Calculated properties

NaVTeO6 [P3, trigonal] / a learned potential, which relaxed it where DFT didn't / MLIP-optimized volume 12.38 Å³ per atom / MLIP formation energy of the MLIP-relaxed structure -1.733 eV per atom / E_hull (ML potential only, no DFT relaxation) 59 meV atom⁻¹
Na3ScF6 [Fm-3m, cubic], (111) face, another cut of the same face / DFT-r2SCAN (remark: perhaps lowered by a distortion) / γ_surf 0.8 J m⁻²
AcMgI [P-3m1] / vdW-DF-cx / atomic volume 39 Å³ per atom
TiC on nitride planes Al·Al·Al·Al·Al·Al·Al·Al·Al·Al on GaN at +0% strain, In in channel plane 2 / LDA (remark: planes in order from the GaN) / sheet carrier density 13.5 10¹²/cm² / ⟨ΦB⟩ 2.24 eV / smallest buckling amplitude among the nitride planes 0.55 Å / 2DEG depth z_2DEG 3.52 Å / subband splitting ΔE 0.819 eV
Rb2ScInO4 [Pm, monoclinic] / DFT-r2SCAN / ionisation energy of a hydrogen-like donor 38.09 meV / donor Bohr radius 13.6 Å / static dielectric constant for point-charge screening 13.8
Ba2InO3F [P4/nmm, tetragonal] / DFT-r2SCAN / net spin moment 0.0 μB per atom
DyScS3 [Pnma, orthorhombic] / DFT-HSE06 (remark: 4f levels left out) / calculated Eg 2.7 eV
Cu3Ga2Al3 [R3m] / DFT-r2SCAN / calculated Eg 0.0 eV
Na3B7O12 [I-43d] / DFT-r2SCAN / atomic volume 10 Å³ per atom; vs measured: Na3B7O12 (P-1): volume = 10.55 Å³/atom (diffraction)
Ba2Be3O5 [P321, trigonal], (0001) face / r2SCAN+rVV10 / γ_surf 0.5 J m⁻²
Hf3Os [Pm-3m, cubic], (110) face / DFT-PBE / γ_surf 1.2 J m⁻²
GeO [Pnma, orthorhombic] / DFT-HSE06 / calculated Eg 1.9 eV
SrCa2Sb2 [P-3m1, trigonal] / DFT-r2SCAN / net spin moment 0.0 μB per atom
AlMo6S8 [P1], (001) surface / RPBE / H adsorption energy (RPBE) -0.53 eV
excess hole in strained MgO (ε = +0.2%, +2%) / PBEsol with a tuned U / self-trapping energy 0.339 eV / energy barrier for hopping 0.418 eV / optical trap depth E_opt 1.95 eV
DyIrSi3 [I4mm, tetragonal], (102) face / DFT-r2SCAN / γ_surf 1.5 J m⁻²
Au2Sb [P-3m1, trigonal] / DFT-r2SCAN / net spin moment 0.0 μB per atom
Li2PdBi [F-43m, cubic], (210) face / r2SCAN+rVV10 / γ_surf 0.9 J m⁻²
WSe2 with Ta impurities at 10^19.4 cm⁻³, grown at 1100 °C under conditions corresponding to 0.6 on a scale from anion-poor (0) to anion-rich (1) / HSE06 defect energies in mass action (remark: in holes, at the solubility limit) / base-10 logarithm of the doping limit per cm³ 20.99
(P, O)-codoped MoS2 (10^18.5 and 10^16.6 cm⁻³, respectively) grown at 1100 °C with anion share 0.65 under a hydrogen partial pressure of 10^−4 bar and post-annealed at 600 °C / r2SCAN (remark: hydrogen from H2 or its compound with the anion, whichever gives it the lower chemical potential) / log10 of the free hole concentration p in cm⁻³ 17.95 / acceptor binding energy 0.109 eV / supersaturation in energy terms -0.216 eV
MoTeO6 [R-3], gap: HSE06, wavelength: 589, thickness: 500 / r2SCAN+U with independent particles and HSE06's gap, at 589 nm / real part of the refractive index at 589 nm (provided the direct gap exceeds the photon energy) 2.61 / refractive-index anisotropy Δn at 589 nm (when below the direct energy gap) 0.054
Ga4AlAs5 [I-4, tetragonal] / DFT-HSE06 / calculated minimum direct energy gap 1.75 eV; vs measured: Al0.2Ga0.8As (alloy, F-43m): band gap = 1.76 eV (film, low temperature, -400 mV bias, photocurrent onset)
BaLa4Cu5O15 [P4/m, tetragonal] / DFT-r2SCAN / density ρ 7.23 g cm⁻³ / energy above the convex hull of competing phases 20 meV atom⁻¹ / cohesive energy 5.32 eV per atom / DOS at the Fermi level 0.21 per eV per atom
Si: the Si(001) surface with 1 B, 2 Cl and 2 H added, structure 411cba / DFT-r2SCAN / energy relative to the initial configuration -0.07 eV